Formula	Space group	System	Theory	Remark	Result	experiment
InVI₃	#161	-	r2SCAN+U+rVV10	-	largest atomic moment 2.70 μB; magnetisation 0.00 T; lead of parallel spins over the best other order -7 meV per magnetic atom	-
La2Co2GeSi	P4mm	double counting: fixed, kelvin: 600	PBEsol+DMFT at 600 K with a fixed double counting	-	magnetic ions' share of the states at the poorer edge of the gap by DMFT, taken as 0 if there is no gap or a wide band sets it 0.0 %	-
Na₂CrTe₂	#12	-	r2SCAN+rVV10	-	magnetic moment 0.0 μB/atom	-
Na2CrH2F8	C2/m	-	r2SCAN+U	the magnetic order is undecided	largest atomic moment 1.63 μB; magnetisation 0.17 T; lead of parallel spins over the best other order 0.0 meV per magnetic atom	-
Li₂Cr₃V₂S₈	#164	-	the learned potential PET-OMATPES, at its own relaxed structure and not DFT's	-	volume, as a learned potential alone relaxes it 17.22 Å³ per atom; formation energy, as a learned potential alone relaxes it -1.233 eV per atom; energy above rivals, as a learned potential alone relaxes it 41 meV per atom	-
BH₃	#176	-	r2SCAN+rVV10	-	density 0.62 g/cm³; energy above competing phases 260 meV/atom; cohesive energy 3.12 eV/atom	BH3 (phase not stated): density 0.577 g/cm³ (90 K)
YPd₂As₂	#139	-	r²SCAN	-	formation energy -0.8 eV/atom	-
CoCrO₄	#82	transition: Néel	r2SCAN linear response, mean field	-	mean-field Néel temperature by linear response 48 K	-
LiRuGe	#62	-	r²SCAN	-	density 6.99 g/cm³; energy above competing phases 8 meV/atom; cohesive energy 4.23 eV/atom; states at Fermi level 0.42 per eV per atom	-
Sc₂RhIn₈	#123	-	r²SCAN	-	formation energy -0.4 eV/atom	-
MnU₂O₆	#136	-	r2SCAN+U	-	largest atomic moment 4.27 μB; magnetisation 0.00 T; lead of parallel spins over the best other order -1 meV per magnetic atom	-
VPdSi	Pnma	-	r²SCAN	-	largest atomic moment 1.90 μB; magnetisation 0.00 T; size of the spin polarisation at Fermi level 0.0 %; lead of parallel spins over the best other order -139 meV per magnetic atom	-
Cu₂MnSiS₄	#31	-	r2SCAN+rVV10	-	largest atomic moment 4.15 μB; magnetisation 0.00 T; lead of parallel spins over the best other order -1 meV per magnetic atom	ordered moment 4.1 μB (for Mn, 2 K, neutron powder diffraction)
NH4HCO2	Pc	-	r2SCAN+rVV10	-	density 1.39 g/cm³; energy above competing phases 56 meV/atom; cohesive energy 4.07 eV/atom	-
Mn₈FeGe	#4	-	r²SCAN	-	volume 14 Å³/atom	-
ZrTa₆B₄C₅	#160	-	r²SCAN	-	volume 11 Å³/atom	-
BaGd₂PdO₅	#127	-	GGA-PBE	-	formation energy -2.6 eV/atom	-
Cs₂KCd₃P₃	#193	-	r²SCAN	-	computed band gap 0.7 eV	-
MnV₂O₆	#122	-	r2SCAN+U	-	formation energy -2.3 eV/atom	MnV2O6 (C2/m): formation enthalpy -477.9 kcal/mol (298 K, calorimetry)
rutile TiO2	P42/mnm	-	r²SCAN	-	bulk modulus 235 GPa	bulk modulus 211 GPa (rutile)
RbHSO4	P1	-	HSE	-	computed band gap 7.3 eV	-
YAsS	#62	-	r²SCAN	-	bulk modulus 88 GPa	-
HgCrF₅	#15	-	r2SCAN+U	-	magnetic moment 0.0 μB/atom	-
CuNbS3	Pnma	-	r2SCAN+rVV10	-	electron mass in the lightest direction 0.90 mₑ; electron mass in the heaviest direction 4.56 mₑ; density-of-states mass of the electrons 2.72 mₑ; electrons' distance to the next band at their edge 0.00 eV; electrons' least distance to the next band, among the states near their edge 0.00 eV; hole mass in the lightest direction 0.60 mₑ	-
Li2BeBr4	P-3m1	-	r2SCAN+rVV10	-	magnetic moment 0.0 μB/atom	-
B2 LuMg	Pm-3m	-	r²SCAN	-	magnetic moment 0.0 μB/atom	-
V3O5F	Pc	-	r2SCAN+U+rVV10	-	largest atomic moment 1.44 μB; magnetisation 0.51 T; lead of parallel spins over the best other order 20 meV per magnetic atom	-
Mn2FeO3	Immm	-	r2SCAN+U	-	volume 11 Å³/atom	-
NaIrTe2	R-3m	-	HSE	-	computed band gap 1.3 eV	-
Ti₂IrSi	#225	-	r²SCAN	-	largest atomic moment 0.71 μB; magnetisation 0.42 T; size of the spin polarisation at Fermi level 34 %; lead of parallel spins over the best other order 11 meV per magnetic atom	-
Cr(SeO₃)₂	#14	-	r2SCAN+rVV10	-	largest atomic moment 1.76 μB; magnetisation 0.20 T; lead of parallel spins over the best other order 8 meV per magnetic atom	-
Ca₂Pd₄GeSb	#31	-	GGA-PBEsol	-	magnetic moment 0.0 μB/atom	-